Computed values

Formula	Space group	Case	Functional	Remark	Result	experimental value
kesterite-type copper zinc germanium sulfide	-	-	DFT-r2SCAN	-	volume 18.5 Å³/atom	-
tetragonal uranium disilicide	-	-	DFT-HSE06	in its own antiferromagnetic order	net moment 0.00 μB/atom	-
Ba2B10O17	P-1	on the r2SCAN structure	r2SCANh	-	calculated least direct gap 7.45 eV	-
chalcopyrite copper indium diselenide	-	-	revTPSS	-	elastic constant C33 75.6 GPa; elastic constant C44 29.1 GPa; elastic constant C66 28.9 GPa	-
neodymium hexaboride	Pm3̄m	-	optB86b-vdW	-	volume 10.1 Å³/atom	volume = 10.05 Å³/atom (diffraction)
thallium gallium telluride	I4/mcm	-	revPBE	-	energy of formation -0.39 eV/atom	-
L21 SnMnPd₂	-	-	r2SCANh	-	net moment 1.13 μB/atom	saturation moment per atom = 1.05 μB
zinc indium telluride	I4̄	-	r2SCAN+D3	-	lattice constant a 6.161 Å; lattice constant c 12.348 Å	a = 6.11, c = 12.22 Å
cubic niobium monocarbide	-	-	DFT-r2SCAN	-	volume 11.3 Å³/atom	volume = 11.16 Å³/atom (diffraction)
KAl₃S₂O₁₄H₆	R3̄m	-	DFT-r2SCAN	-	calculated band gap 6.52 eV	-
gallium tribromide	P2₁/c	-	r2SCAN-L	-	calculated least direct gap 3.49 eV	-
otavite (cadmium carbonate)	-	-	BEEF-vdW, with its ensemble's spread	-	energy of formation -1.37 eV/atom	formation enthalpy = -747 kJ/mol (G0_1, 298 K)
triclinic zinc molybdate	-	-	r2SCAN+D4	-	volume 14.2 Å³/atom	volume = 14.27 Å³/atom (diffraction)
monoclinic lithium zirconate	C2/c	-	DFT-r2SCAN	-	calculated least direct gap 4.48 eV	smallest direct gap = 5.5 eV (powder, UV-vis diffuse reflectance)
sphalerite-type copper(I) fluoride	-	-	vdW-DF-cx	-	volume 13.8 Å³/atom	-
B20 cobalt monosilicide	P2₁3	-	revTPSS	-	elastic constant C33 430 GPa; elastic constant C44 134 GPa; elastic constant C66 134 GPa	C44 = 118.5 GPa (single crystal, 6.5 K, sound velocities)
Ba₆Al₄B₁₄O₃₃	P1̄	-	B3LYP	-	energy of formation -3.03 eV/atom	-
hexagonal close-packed terbium	-	-	vdW-DF2	-	lattice constant a 3.678 Å; lattice constant c 5.769 Å	a = 3.606, c = 5.708 Å (hcp, 298 K)
orthorhombic Fe₇C₃	Pnma	-	r2SCAN+D4	-	volume 9.1 Å³/atom	volume = 9.31 Å³/atom (diffraction)
indium arsenide	-	-	AM05	-	energy of formation -0.22 eV/atom	formation enthalpy = -13.9 kcal/mol (298 K, hot-zone calorimetry)
orthorhombic silver sulphate	Fddd	-	HSEsol	-	calculated least direct gap 3.22 eV	-
beta-iron(II) selenide	P4/nmm	-	revPBE+D3	-	longitudinal speed of sound 3.70 km/s; transverse speed of sound 2.26 km/s; Debye temperature 276 K	Debye temperature = 223 K (in the orthorhombic phase below about 90 K, from the low-temperature heat capacity, on a single crystal)
spinel cadmium chromium selenide	Fd3̄m	-	r2SCAN0	-	calculated band gap 2.15 eV	band gap = 1.16 eV (20 K)
CsCl-type cesium bromide	-	-	PBE+D3	without LO-TO splitting	top optical phonon 67 cm-1	highest zone-centre phonon = 76.39 cm⁻¹ (measured phonon dispersion)